Calculated properties

- CrCo3 (I4/mmm): PET-OMat-S (machine-learned potential) enthalpy of formation 0.05 eV per atom
- andalusite (Al2SiO5): r²SCAN0 calculated minimum vertical band gap 7.930 eV; vs observed: band gap 9.2 eV (andalusite, 300 K, normal-incidence specular reflectance)
- hexagonal Co12Ag3Pd (No. 187): EAM (force field) atomic volume 12.6 Å3/atom
- tetragonal Zn7CuO8 (No. 123), -1% biaxial strain in the (110) plane: HSE06 (remark: doubtful) calculated bandgap 1.05 eV
- orthorhombic KHg2F5 (No. 71): HSE06 calculated minimum vertical band gap 3.781 eV
- orthorhombic MnRhNiAl (No. 47): PBEsol+DMFT maximum dynamically screened moment of a d shell in the paramagnetic state 3.702 μB, largest equal-time local magnetic moment of any d shell 3.834 μB
- orthorhombic La4PtSeS2 (No. 74), Imma order with 62% unlike pairs: r2SCAN enthalpy of formation -2.07 eV per atom
- Rb2Ag2HfSe4 (C222): PBEsol Debye temperature from elastic wave velocities 161.0 K
- rhombohedral Ti3Co3Al2 (No. 155), on the lattice of Mo3Co3Al2: HSE06 density of states within about 0.2 eV of the Fermi energy 0.525 states/eV per atom
- monoclinic La2Au2Cu (No. 12): r2SCAN unit-cell edge length a 11.17 Å, unit cell dimension b 4.284 Å, c-axis lattice parameter 11.62 Å, ρ 9.876 g cm⁻³, avg. NN distance rNN 2.812 Å, ∠(a, c) of the conventional cell 117.1 deg
- cubic perovskite BaNbO3 (Pm-3m): revTPSS atomic volume 13.8 Å3/atom; vs observed: volume 13.18 Å³/atom (diffraction)
- cubic manganese monosilicide (No. 221): r2SCAN (remark: doubtful) S-wave velocity of the polycrystalline material 4.452 km s⁻¹, Debye temperature from elastic wave velocities 673.2 K; vs observed: MnSi (P213): Debye temperature 660 K (single crystal, from elastic constants, from measured low-temperature elastic constants)
- rhombohedral ordered Hf0.75Ti0.25Fe2 (No. 160): PET-OMat-S (machine-learned potential) atomic volume 13.7 Å3/atom
- orthorhombic La4Pd3Li (No. 25): PET-OMAD-S (machine-learned potential) atomic volume 25.2 Å3/atom
- monoclinic BiAs3Se6 (No. 11), +1.5% biaxial strain in the (001) plane, other dimensions held: GW (G0W0 from r²SCAN) calculated bandgap 0.91 eV
- Au5Cd (P-62m): r2SCAN atomic volume 17.9 Å3/atom
- orthorhombic Ba2ZnO3 (No. 71): HSE06 calculated minimum vertical band gap 2.179 eV, hole effective mass (harmonic mean over directions) 1.534 m₀
- C6H6BrN (P21/m), at 3 GPa: MS1 electron band mass 2.76 m₀
- tetragonal ScPt2Co (No. 123): HSE06 (remark: doubtful: it includes the strain energy of another functional's geometry) enthalpy of formation -1.04 eV per atom
- trigonal AcRuCoO6 (No. 149), -1% biaxial strain in the (10-10) plane: r2SCAN c-axis lattice parameter 5.257 Å, ρ 6.875 g cm⁻³, avg. NN distance rNN 1.946 Å, d_min(Ru–first shell) 1.923 Å, longest Ru bond length in the first coordination shell 1.929 Å, ε⊥ (normal to the (10-10) plane) 0.946 %
- cubic Y2PdAg (No. 225): r2SCAN enthalpy of formation -0.62 eV per atom
- WIrNi2Ge2 (P4mm): PBEsol calculated bandgap 0.00 eV
- monoclinic Ti2CoNiSi4 (No. 6): AM05 calculated bandgap 0.00 eV
- cubic Mg6PbO8 (No. 225): MACE-MPA-0 (machine-learned potential) atomic volume 11.1 Å3/atom
- SrPbTe2 (P4/mmm), on the lattice of CaPbTe2: r2SCAN compression modulus 51 GPa
- rhombohedral MgMn2HfO6 (No. 146): r2SCAN calculated bandgap 0.36 eV
- rhombohedral BaCa2Al2Ga2 (No. 166): PBEsol enthalpy of formation -0.33 eV per atom
- rhombohedral titanium (No. 166): r2SCAN density of states within about 0.2 eV of the Fermi energy 1.083 states/eV per atom, Fermi-surface average of vF 2.953 10⁵ m/s
- Ba2WInO6 (Fm-3m): r2SCAN enthalpy of formation -2.60 eV per atom
- orthorhombic MoPt (No. 51): SevenNet-0 (machine-learned potential) atomic volume 15.5 Å3/atom
- tetragonal SrAu2Zn2 (No. 129): HSE06 lowest Γ-point phonon frequency excluding acoustic modes (imaginary reported as negative) 20.72 cm-1
- Cr2ZrS4 (C2/m), spins alternating (010) planes: r2SCAN magnetic moment 0.00 μB per atom